First-principles data

* Ca2CoVO6 in P4/mmm: PBE volume per atom 10.8 Å³/atom
* magnesium zinc selenide MgZnSe2 in Cm, +2.4% uniaxial strain along [001]: PBEsol unit-cell parameter a 15.10 Å, cell length b 4.049 Å, lattice constant c 7.280 Å, ρ 4.208 g/cc, average nearest-neighbor distance 2.481 Å, shortest Mg nearest-neighbour distance 2.542 Å
* PbCdSe2O6 in Pm: MACE-MPA-0 (machine-learned potential) volume per atom 15.6 Å³/atom
* Na4CoP2O8 in P-1: PBE+U calculated k-mesh bandgap (can be wider than the actual bandgap, values under 0.1 eV given as 0) 3.16 eV
* zinc cadmium tin oxide ZnCdSn2O6 in R3, +2.4% uniaxial strain along [0001]: PET-MAD-S 1.6+D3(BJ) (machine-learned potential) volume per atom 12.2 Å³/atom
* potassium niobium oxide KNbO3 in R-3: PBEsol ρ 3.979 g/cc, average nearest-neighbor distance 2.056 Å, unit-cell parameter a 5.438 Å, lattice constant c 17.60 Å, ⟨dNN⟩ (K site, 6-fold coordination) 2.709 Å [observed: KNbO3 (orthorhombic, Amm2): density = 4.621 g/cm³ (single crystal)]
* magnesium mercury sulfide MgHgS2 in R3m, -3% biaxial strain in the (0001) plane: vdW-DF-cx calculated band-gap energy 0.87 eV
* CaAg4As2 in R-3m: MACE-MPA-0 (machine-learned potential) (remark: without LO-TO splitting) highest-frequency Γ mode without LO–TO splitting 147 cm⁻¹
* NaLiTa2O6 in R3: LDA electron effective mass 0.86 m0
* Fe-Pt-Ni compound Fe3Pt4Ni5 in Amm2: PET-OMat-S (machine-learned potential) volume per atom 12.9 Å³/atom
* VN in Fm-3m: PBE DOS within ~0.2 eV of EF 0.867 states/eV per atom, ⟨vF⟩ 4.270 10⁵ m/s, polycrystalline shear modulus in the Voigt-Reuss-Hill approximation 158.8 GPa, VRH Young's modulus 407.8 GPa, elastic tensor component C11 610.5 GPa, elastic tensor component C12 166.4 GPa [observed: shear modulus = 142 GPa (NaCl type), Young's modulus = 357 GPa (NaCl type); VN (Fm-3m): C11 = 533 GPa (film, line-focus acoustic microscopy), C12 = 135 GPa (film, line-focus acoustic microscopy)]
* NaBaTiBiO6 in F-43m, +2% uniaxial strain along [001]: PBEsol ΔE vs. the undeformed cell 3.886 meV per atom, longitudinal stress in uniaxial tension (+) or compression (−) 4.711 GPa